- orthorhombic Ge2Si (Imm2), pressure: 2 GPa: GGA-PBEsol (remark: without LO-TO splitting) top optical phonon 413 cm-1
- rocksalt vanadium nitride: DFT-LDA (remark: without LO-TO splitting) top optical phonon 421 cm-1
- L12 Pd3Au: DFT-LDA (remark: without LO-TO splitting) top optical phonon 228 cm-1
- trigonal HfSi5C6 (P3m1): PET-OMat-S (machine-learned potential) (remark: without LO-TO splitting) top optical phonon 875 cm-1
- cubic RbCuSe (F-43m): SevenNet-l3i5 (machine-learned potential) (remark: without LO-TO splitting) top optical phonon 159 cm-1
- tetragonal LiBGeO4 (I-4): GGA-PBEsol (remark: without LO-TO splitting) top optical phonon 922 cm-1
- orthorhombic ordered In0.5Ga0.5Te (I222): r²SCAN (remark: without LO-TO splitting) top optical phonon 207 cm-1
- wurtzite silicon carbide, -1% biaxial strain parallel to (11-20): MACE-MPA-0 (machine-learned potential) (remark: without LO-TO splitting) top optical phonon 859 cm-1; vs expt.: unstrained SiC (3-layer polytype, F-43m): highest zone-centre phonon 795 cm⁻¹ (Raman)
- rhombohedral TaNb2C3 (R32): revPBE (remark: without LO-TO splitting) top optical phonon 507 cm-1
- cubic ordered AlSb0.75P0.25 (P-43m), -3% biaxial strain parallel to (001): PET-OMat-S+D3(BJ) (machine-learned potential) (remark: without LO-TO splitting) top optical phonon 392 cm-1
- cubic Li3Zn (Fm-3m): GGA-PBE (remark: without LO-TO splitting) top optical phonon 366 cm-1
- monoclinic CoZn5O6 (Cm): MACE-MPA-0 (machine-learned potential) (remark: not the ground state; without LO-TO splitting) top optical phonon 502 cm-1